DFT results

At the PBE+D3(BJ) level, SbI3Cl5F3 (P1) shows an electron band mass of 1.71 m_0.
At the PBE level, a (11-20)-oriented hexagonal Na6SiTe surface (P-6m2) (10.6 Å thick layer) shows an electron affinity (EA) of 2.5 eV.
As measured, Fe3Pt (Pm-3m) has a volume of 12.97 Å³/atom (diffraction). According to PBEsol, L12 Fe3Pt has a mean atomic volume of 13 Å³/atom.
According to PBE, a (11-20)-oriented hexagonal HfAl surface (P-6m2) (6.1 Å thick layer) has an average nearest-neighbor distance of 2.844 Å, a separation of the film's two opposite outermost atomic planes of 4.472 Å and a smallest interatomic separation of 2.800 Å.
At the PET-OMat-S (machine-learned potential) level, monoclinic HfZr3Ge2Si6 (C2) shows a mean atomic volume of 17 Å³/atom.
According to LDA, ScAlN2 (P4/mmm) (remark: doubtful: it includes the strain energy of another functional's geometry) has a ΔHf of -1.8 eV/atom.
At the PET-OMat-S (machine-learned potential) level, the (0001) surface of δ-Ni2Al3 (P-3m1) (14.8 Å film) shows an E_surf of 1.7 J/m².
At the r²SCAN level, orthorhombic BaSbO2Cl (Cmcm) (remark: doubtful: it includes the strain energy of another functional's geometry) shows a ΔHf of -2.4 eV/atom.
According to HSE06, In replacing Mg in trigonal BaMg2Bi2 (P-3m1) (+1.5% equibiaxial strain parallel to (0001), In doping level 16.7%) has a theoretical gap between the highest occupied and lowest unoccupied levels of 0.000 eV.
At the PBE level, the (100) surface of BaPbSn2O6 (I-42m) (5.8 Å film) shows an ionisation energy of 4.9 eV.
According to PBEsol, monoclinic ordered Ta0.5Nb0.5N (Cm) has a lattice parameter along the a axis of 10.62 Å, a cell parameter along the b axis of 2.887 Å and a c-axis length of 5.776 Å.
As measured, K2MoCl6 (Fm-3m) has a = 9.85 Å (diffraction). At the PBEsol level, cubic potassium hexachloromolybdate(IV) (Fm-3m) shows a lattice parameter along the a axis of 9.726 Å, a mass per unit volume of 2.792 g/cm³, an average nearest-neighbor distance of 2.603 Å and a smallest interatomic separation of 2.364 Å.
At the HSE06@PBE level, trigonal InGaPAs (P3m1) shows a theoretical direct band gap of 0.741 eV.
According to HSEsol, a (100)-oriented monoclinic ordered Hf0.5Ti0.5O2 surface (C2) (4.9 Å thick layer) has an electron affinity (EA) of 3.7 eV.
At the r²SCAN level, a (11-20)-oriented trigonal In3P2As surface (P3m1) (6.2 Å thick layer) shows an electron affinity (EA) of 4.5 eV.
At the PBEsol level, a (100)-oriented tetragonal Si2CGe surface (P-4m2) (15.6 Å thick layer) shows an E_surf of 0.5 J/m².